Computed values

formula & symmetry & system & theory & remark & result & experiment \\
\hline
MoSeTe & P-3m1 & -3.6% biaxial strain in the (0001) plane & PBE+D3(BJ) & - & cell parameter a 3.264 angstrom; unit cell dimension c 13.44 angstrom; crystallographic density D$_x$ 8.101 g/cm^3; mean nearest-neighbour distance 2.576 angstrom; d$_{min}$(Mo–first shell) 2.516 angstrom; maximum first-shell Mo–neighbour separation r$_{max}$ 2.695 angstrom & - \\
rock-salt CdO & - & - & PBE+D3(BJ) & - & bulk modulus B 136 GPa & bulk modulus = 147 GPa (powder, high-pressure X-ray diffraction) \\
copper oxide (CuO) & P6$_3$mc & at a pressure of 2.5 GPa & r²SCAN & doubtful: it includes the strain energy of another functional's geometry & H − H(P63/mmc) -126.3 meV per atom & - \\
lanthanum yttrium aluminum oxide (LaYAl$_2$O$_6$) & R32 & - & PBEsol & - & conduction-band effective mass 1.25 m₀ & - \\
GaPS2Te2 & C2, no. 5 & - & PBE+D3(BJ) & - & mean atomic volume 28.2 Å^3/atom & - \\
KYSn2O6 & P4/mmm & - & r²SCAN & doubtful: it includes the strain energy of another functional's geometry & ΔH$_f$ -2.31 eV/atom & - \\
lead titanium tin oxide (Pb$_3$Ti$_2$SnO$_9$) & P4/mmm & at a pressure of 3 GPa & PBEsol & - & mean atomic volume 12.4 Å^3/atom & - \\
Pb$_5$C$_3$Ge$_2$ & P3m1 & - & WC & - & mean atomic volume 23.3 Å^3/atom & - \\
gold bismuth zirconium oxide (AuBiZr$_2$O$_6$) & P4/mmm & at a pressure of 6 GPa & PBEsol & - & mean atomic volume 13.1 Å^3/atom & - \\
molybdenum telluride (MoTe$_2$) & - & 2D form & PBE & - & mean nearest-neighbour distance 2.730 angstrom; thickness between the outermost atoms 3.613 angstrom; cell parameter a 3.545 angstrom; mean distance d$_{avg}$ of the 3 nearest atoms from the Te site 2.730 angstrom & - \\
tungsten molybdenum selenide (WMoSe$_4$) & - & 2D form & PBEsol & - & calculated energy band gap 1.55 eV & - \\
W-Mo compound WMo$_2$ & P-3m1 & +3% strain applied along the [0001] axis & PET-OMat-S (machine-learned potential) & - & mean atomic volume 16.1 Å^3/atom & - \\
Ru$_6$Ge$_2$Si & P-6 & - & PET-OMat-S (machine-learned potential) & - & mean atomic volume 14.3 Å^3/atom & - \\
magnesium telluride (MgTe) & P6$_3$mc & - & LDA & - & calculated E$_g$^dir 2.125 eV & MgTe (zincblende, F-43m): band gap = 3.4 eV (direct, low temperature) \\
thallium zinc bromide (Tl$_2$ZnBr$_4$) & P2$_1$ & - & PBE & without LO-TO splitting & highest optical phonon frequency at Γ 221 cm⁻¹ & - \\
ZrHf3Si4 & Pmm2 & - & PET-OMAD-S (machine-learned potential) & - & ΔH$_f$ -0.56 eV/atom & - \\
cobalt nickel oxide (CoNiO$_2$) & P2/m & +0.8% (100) biaxial strain & PBE & - & total magnetic moment per atom 0.00 Bohr magnetons per atom & - \\
w-BN & P6$_3$mc & - & PBEsol & - & ε$_s$ 6.8 & BN (hexagonal, P63/mmc): static permittivity = 4 (ceramic, at 1 MHz, hot-pressed) \\
CrFeBr6 & - & sheet & PBE & not the ground state & ionization potential 6.53 eV & - \\
tantalum vanadium nitride (TaVN$_2$) & P-6 & +1.5% strain applied along the [0001] axis & PBE & - & mean atomic volume 10.6 Å^3/atom & - \\
vanadium niobium sulfide (VNbS$_4$) & - & 2D form, +2% in-plane biaxial strain & PBEsol & doubtful & vacuum work function 5.97 eV & - \\
niobium tungsten silicide (NbW$_2$Si$_6$) & C222 & - & PBE & - & DOS within ~0.2 eV of E$_F$ 0.239 states/eV per atom & - \\
MoP & P-6m2 & at 4.5 GPa & PBEsol & - & ρλ perpendicular to the c-axis 12.30 10⁻¹⁶ Ω m²; c-axis resistivity scaling figure of merit (ρ$_{0λ}$) 8.842 10⁻¹⁶ Ω m² & - \\
L12 Ni$_3$Mn & Pm-3m & - & PW91 & - & total magnetic moment per atom 1.18 Bohr magnetons per atom & saturation moment per atom = 1.1 μB (Cu3Au type, 0 K, ordered state) \\